Measurements on ZnSe (P63mc) find a volume of 22.39 Å³/atom (diffraction). wurtzite zinc selenide was studied in DFT-PBEsol, where its atomic volume equals 22.4 Å^3/atom.